DFT results

Cs2PdI2F4 (space group No. 12), -1.2% (010) biaxial strain by HSE06@PBE -> calculated smallest direct gap 1.264 eV
Ta2O5 (space group No. 59), +1.5% (001) biaxial strain by HSE06 hybrid DFT -> calculated smallest direct gap 4.209 eV [expt.: unstrained Ta2O5 (Amm2): band gap 4.0 eV (powder, diffuse reflectance)]
Pb2ZrHfO6 (space group Pmm2), +2% biaxial strain in the (001) plane by HSE06@PBE -> calculated smallest direct gap 3.506 eV
paraelectric LiNbO3 (space group R-3c), at 16 GPa by HSE06@PBE -> calculated smallest direct gap 4.797 eV [expt.: LiNbO3 (R3c) at ambient pressure: smallest direct gap 3.8 eV (single crystal, optical absorption)]
delafossite AgAlO2 (space group No. 166) by HSE06+D3(BJ) -> calculated smallest direct gap 3.097 eV
Na6PBi (space group R-3m), +1.2% biaxial strain in the (0001) plane by HSE06 hybrid DFT -> calculated smallest direct gap 0.458 eV
MoO3, isolated sheet, +1% in-plane uniaxial strain perpendicular to the shortest lattice vector by HSE03 -> calculated smallest direct gap 4.059 eV
InGa3Te2Se2 (space group No. 156), -2.4% (0001) biaxial strain by r2SCAN+D4 -> calculated smallest direct gap 1.192 eV
α-Cd3TeO6, +2% (001) biaxial strain by HSE06@PBE -> calculated smallest direct gap 1.992 eV
BaZnF4 (space group R-3m), at 5 GPa by HSE06@PBE -> calculated smallest direct gap 6.912 eV
ZnAl6SnN8 (space group Pm), -3% uniaxial strain along [010] by HSE06@PBE -> calculated smallest direct gap 3.461 eV
Li4ZnCd3As4 (space group No. 215), external pressure of 4 GPa by PBE+D3 -> calculated smallest direct gap 0.398 eV
berlinite (AlPO4) (space group No. 152) by GLLB-SC -> calculated smallest direct gap 9.928 eV
Ge2Ga2O5 (space group No. 164) by GW (G0W0 from PBE) -> calculated smallest direct gap 1.431 eV
hexagonal CsMgCl3 (space group P63/mmc), -3.6% biaxial strain in the (0001) plane by HSE06@PBE -> calculated smallest direct gap 6.646 eV [expt.: unstrained CsMgCl3 (P63/mmc): band gap 8.5 eV]
B1 BaSe, +2.4% (001) biaxial strain, out-of-plane dimension fixed by GW (G0W0 from PBE) -> calculated smallest direct gap 3.534 eV [expt.: unstrained BaSe (NaCl type, Fm-3m): smallest direct gap 3.66 eV (single crystal, 2 K, direct gap at X point)]
pyrite-type PtP2 (space group No. 205) by DFT (PBEsol) -> calculated smallest direct gap 1.555 eV
Li2TaVO6 (space group No. 146), under uniaxial strain of +2% in the [0001] direction by DFT (PBEsol) -> calculated smallest direct gap 2.506 eV
ordered Ge0.25Si0.75 (space group No. 31) by GW (G0W0 from PBE) -> calculated smallest direct gap 1.092 eV
CdInAlO4 (space group No. 74), +4.5% (001) biaxial strain by HSE06@PBE -> calculated smallest direct gap 2.574 eV
ordered MoTe0.5S1.5 (space group No. 8), under uniaxial strain of +2% in the [001] direction by PBE+D3(BJ) -> calculated smallest direct gap 1.244 eV
ScGe2SbS5, isolated sheet, in-plane ε_xx = ε_yy = -1% by HSE06 hybrid DFT -> calculated smallest direct gap 1.180 eV
Al3NP2 (space group P3m1), on the lattice of Ga3NP2 by PBE0 -> calculated smallest direct gap 1.610 eV
ordered Cd0.5Zn0.5O (space group No. 31) by PBE0@PBE -> calculated smallest direct gap 2.173 eV
RbBF4 (space group No. 127) by LAK -> calculated smallest direct gap 6.910 eV
HfS3 (space group No. 11), +4.5% (001) biaxial strain by GW (G0W0 from PBE) -> calculated smallest direct gap 2.092 eV [expt.: HfS3 (monoclinic ZrSe3-type, P21/m): smallest direct gap 2.3 eV (nanostructure, UV-vis-NIR absorption)]
MoSSe, isolated sheet, in-plane ε_xx = ε_yy = +3% by DFT (PBEsol) -> calculated smallest direct gap 1.398 eV
ilmenite-type MgSnO3 (space group R-3), +1.5% uniaxial strain along [0001] by HSE06 hybrid DFT -> calculated smallest direct gap 4.573 eV
Sr2ZrPbO6 (space group No. 123) by HSE06@PBE -> calculated smallest direct gap 3.511 eV
Rb5AuSe3 (space group No. 189) by r2SCAN0 -> calculated smallest direct gap 2.310 eV
rhombohedral BiAlO3 (space group No. 161) by HSE06 hybrid DFT -> calculated smallest direct gap 4.042 eV
NaLiNb2O6 (space group R3) by GW (G0W0 from PBEsol) -> calculated smallest direct gap 5.949 eV